Calculated properties

1. HgCd2Te3 (Cc): r²SCAN+rVV10 and r²SCAN stiffness coefficient c46 -5.5 GPa
2. tetragonal AgMgAsO₄ (I4̄): r2SCAN vibrational Helmholtz energy A_vib at 50 K 68 meV/atom, vibrational Helmholtz energy A_vib at 100 K 64 meV/atom, vibrational Helmholtz energy A_vib at 200 K 51 meV/atom, vibrational Helmholtz energy A_vib at 298 K 30 meV/atom, vibrational Helmholtz energy A_vib at 600 K -69 meV/atom, vibrational Helmholtz energy A_vib at 1000 K -255 meV/atom
3. Mg2AlSbO6 (R3), holes: r²SCAN+SOC S at carrier concentration 1e+18 cm⁻³ and T = 900 K 888 uV/K, S at carrier concentration 1e+19 cm⁻³ and T = 900 K 690 uV/K, S at carrier concentration 1e+20 cm⁻³ and T = 900 K 491 uV/K, S at carrier concentration 1e+21 cm⁻³ and T = 900 K 295 uV/K
4. tetragonal AgIn₅Te₈ (P4̄2m): r²SCAN and r²SCAN+rVV10 (remark: signs depend on the cell's orientation) purely electronic Pockels coefficient r41 6.26 pm/V, purely electronic Pockels coefficient r63 6.31 pm/V
5. orthorhombic ZrCoP (Pnma): r²SCAN+SOC (remark: The undoped crystal's own electrons and holes change the coefficient by 10 μV/K or more up to 10²¹ per cm³ at 300 K, up to 10²¹ at 600 K and up to 10²¹ at 900 K, and the second set's often at heavier doping and lower temperature too. Those values, of which some even have their sign reversed, hang on the overlap, and on giving electrons and holes the same relaxation time. r2SCAN can close a real gap. HSE06 gives these bands no gap) intrinsic Seebeck coefficient at room temperature with DOS scattering -37 uV/K, intrinsic Seebeck coefficient at 600 K with DOS scattering -44 uV/K, intrinsic Seebeck coefficient at 900 K with DOS scattering -35 uV/K
6. orthorhombic potassium strontium orthophosphate (Pnma): r2SCAN atomic volume 14 Å³/atom [experimental value: volume = 14.08 Å³/atom (293 K, diffraction)]
7. tetragonal RhTaO₄ (I4₁md): r2SCAN (remark: signs depend on the cell's orientation) SHG coefficient d31 -37.2 pm/V, SHG coefficient d33 -33.8 pm/V
8. trigonal Ba₂CaSe₃ (P3̄m1): HSE06 ε_∞ 4.86, index of refraction (n) 2.20, linear birefringence 0.014, reflectance in the transparent region below the gap 0.141, α_el 26.1 Å³ per formula unit